First-principles data

We ran HSE on LiAgO₂H₂ [C2] and found that its atomic volume is 11 Å³ per atom.
When BiSeI [Pnma] is calculated with r2SCAN+rVV10, the atomic volume is 33 Å³ per atom. In the lab, it shows a volume of 32.34 Å³/atom (293 K, diffraction).